DFT results

crystal & symmetry & case & method & remark & result & observed \\
\hline
monoclinic Hf₂IrAl₅ & C2/m & - & HSE03 & - & density of states within about 0.2 eV of the Fermi level 0.347 states/eV per atom & - \\
orthorhombic Ti₃VN₄ & Cmmm & -2.25% biaxial strain parallel to (001) & GFN1-xTB (tight binding) & - & energy relative to the unstrained cell 9.313 meV/atom; mean in-plane stress, positive in tension -8.752 GPa & - \\
orthorhombic LaCN₂F & Cmcm & - & hybrid DFT (HSE06) & - & calculated smallest direct gap 3.886 eV & - \\
MnPt4Cd3 & Pmmm & - & DFT-PBEsol & - & volume 16.1 Å³ per atom & - \\
orthorhombic RuGa₂ & Fddd & +1% biaxial strain parallel to (001) & hybrid DFT (HSE06) & - & longest distance from Ga to its first shell of neighbours 2.820 Å; strain normal to the (001) plane -0.611 % & - \\
rhombohedral ScRhH₆ & R3̄m & - & DFT-PBEsol & - & bulk modulus 94 GPa & - \\
monoclinic CoRuP₂ & P2₁/m & under uniaxial strain of +1% in the [010] direction & DFT (r2SCAN) & - & calculated band gap 0.00 eV & - \\
rhombohedral Co₃NiS₆ & R3̄ & - & BEEF-vdW & - & calculated band gap 0.00 eV & - \\
Y3NbO7 & Pnma & - & MACE-MPA-0+D3(BJ) (machine-learned potential) & - & volume 13.4 Å³ per atom & - \\
tetragonal TiFeNi₂ & I4/mmm & lattice fixed to that of TiFePt₂ & DFT-PBEsol & doubtful & longitudinal speed of sound in a polycrystal 4.547 km/s; transverse speed of sound in a polycrystal 2.750 km/s; elastic Debye temperature 375.4 K & - \\
rhombohedral Fe₃CoSi₄ & R3 & - & DFT-PBEsol & - & net magnetic moment 0.20 μB per atom & - \\
hexagonal AlNbCN & P6̄m2 & - & PET-MAD-S 1.6 (machine-learned potential) & without LO-TO splitting & highest zone-center phonon frequency 795 cm⁻¹ & - \\
tetragonal RuSn₂ & P4/mmm & - & MACE-MPA-0 (machine-learned potential) & - & shear modulus (Hill average) 25.59 GPa; Young's modulus (Hill average) 70.29 GPa; elastic constant C11 133.8 GPa; elastic constant C12 83.88 GPa; elastic constant C13 53.29 GPa; elastic constant C33 186.5 GPa & - \\
orthorhombic TaCuAl & Imma & - & DFT-PBEsol & - & bulk modulus 184 GPa & - \\
1T-PdS2 & P-3m1 & - & HSE06+D3(BJ) & doubtful: it includes the strain energy of another functional's geometry & formation energy -0.28 eV per atom & PdS2 (Pbca): formation enthalpy -81 kJ/mol (298 K, thermochemical tables) \\
rhombohedral Na₄ZnAs₂ & R3̄m & - & PET-MAD-S 1.6+D3(BJ) (machine-learned potential) & - & elastic constant C44 2.33 GPa; Poisson's ratio (Hill average) 0.341 & - \\
rhombohedral CaZnAsH & R3̄m & - & MACE-MPA-0 (machine-learned potential) & - & volume 18.2 Å³ per atom & - \\
orthorhombic Hf₂TiGe & Cmcm & - & DFT (r2SCAN) & - & density of states within about 0.2 eV of the Fermi level 0.755 states/eV per atom & - \\
monoclinic ScSb₃Se₄Te₂ & Cm & -3% [010] uniaxial strain, lateral dimensions fixed & DFT (LDA) & - & mean electron effective mass 0.29 electron masses & - \\
tetragonal CdHgBe₂S₄ & I4̄2m & - & MACE-MPA-0 (machine-learned potential) & - & shear modulus (Hill average) 28.83 GPa; Young's modulus (Hill average) 75.12 GPa; elastic constant C11 84.64 GPa; elastic constant C12 47.63 GPa; elastic constant C13 51.53 GPa; elastic constant C33 105.0 GPa & - \\
orthorhombic Pt₃Au₇ & Amm2 & - & MACE-MPA-0 (machine-learned potential) & - & volume 17.2 Å³ per atom & - \\
tetragonal Y₂CuZn₄Ga₃ & P4̄m2 & +2% biaxial strain parallel to (100) & DFT (r2SCAN) & - & volume 18.0 Å³ per atom & - \\
tetragonal LaGd₂SnO & P4/mmm & - & DFT-PBEsol & not the ground state & formation energy -1.59 eV per atom & - \\
orthorhombic InAl₅P₆ & C222 & -2.25% equibiaxial strain in (001), other strain components zero & DFT (LDA) & - & hole mass (harmonic mean over directions) 0.336 m_e & - \\
monoclinic Pb₂HgS₂Te & Cm & - & TASK & - & calculated band gap 0.89 eV & - \\
monoclinic Pt₂Cu₃Au₃ & Pm & Pm site ordering, fraction of unlike pairs = 43% & DFT (r2SCAN) & - & density 16.34 g/cm³; mean distance to the nearest neighbour 2.637 Å; lattice constant a 4.801 Å; lattice constant b 2.789 Å; lattice constant c 9.043 Å; β of the conventional cell 100.5 ° & - \\
tetragonal Hg₂PoTe & P4/mmm & under uniaxial strain of +3% in the [110] direction & r2SCAN+SOC & - & density of states within about 0.2 eV of the Fermi level 0.567 states/eV per atom; mean Fermi velocity 6.734 10⁵ m/s; uniaxial stress, positive in tension 1.486 GPa & - \\
monoclinic PdNiGe₂ & P2₁/m & under uniaxial strain of -2.4% in the [001] direction & rev-vdW-DF2 & - & volume 15.2 Å³ per atom & - \\
orthorhombic ZnRhSi₂ & Pmmn & - & hybrid DFT (HSE06) & - & calculated band gap 0.00 eV & - \\
orthorhombic LaSm₅IrSe₂ & Amm2 & lattice fixed to that of LaLu₅IrSe₂ & hybrid DFT (HSE06) & - & calculated band gap 0.00 eV & - \\
C28H26Ge2 & P-1 & - & HSE06+D3 & - & volume 10.8 Å³ per atom & - \\
trigonal MgHfN₂ & P3m1 & -1.5% equibiaxial strain in (112̄0), other strain components zero & DFT (r2SCAN) & - & energy relative to the unstrained cell 8.032 meV/atom; mean in-plane stress, positive in tension -7.163 GPa & - \\